Simulation summary

DFT-PBEsol gives Ag2TaNbO6 (space group R3) a hole mass (harmonic mean over directions) of 1.780 m_e.
DFT-PBEsol predicts that 21R-SiC (space group R3m) (+2.25% shear strain between [11-20] and [1-100]) has a mean distance to the nearest neighbour of 1.879 Å, a shortest distance from Si to its first shell of neighbours of 1.878 Å and a longest distance from Si to its first shell of neighbours of 1.895 Å.
DFT-PBEsol predicts that hexagonal Fe2SbTe (space group P-6m2) has a net magnetic moment of 0.57 μB/atom.
LAK predicts that a sheet of VBr3 has an electron affinity of 5.68 eV.
DFT (LDA) predicts that hcp Cu (space group P63/mmc) (remark: without LO-TO splitting) has a highest zone-center phonon frequency of 270 cm-1.
DFT-PBEsol gives tetragonal NbP (space group I41md) (-2% (001) biaxial strain) a lattice constant a of 3.253 Å, a lattice constant c of 11.52 Å, a density of 6.750 g/cm³, a mean distance to the nearest neighbour of 2.497 Å, a shortest distance from Nb to its first shell of neighbours of 2.497 Å and a longest distance from Nb to its first shell of neighbours of 2.507 Å. As measured, unstrained NbP (I41md) has a = 3.331, c = 11.365 Å. As measured, unstrained NbP (tetragonal, I41md) has a density of 6.5 g/cm³ (298 K).
DFT-PBE predicts that rhombohedral ordered In0.5Al1.5O3 (space group R3) (+1.5% (10-10) biaxial strain) has a lattice constant c of 13.66 Å, a density of 4.877 g/cm³, a mean distance to the nearest neighbour of 1.917 Å, a shortest distance from Al to its first shell of neighbours of 1.880 Å, a longest distance from Al to its first shell of neighbours of 2.077 Å and a strain normal to the (10-10) plane of -0.955 %.
DFT-PBE predicts that tetragonal Pb2Al (space group I4/mmm) (in the Sn2Al lattice) has a mean distance to the nearest neighbour of 3.058 Å and a mean distance from the Pb site to its 13 nearest neighbours of 3.349 Å.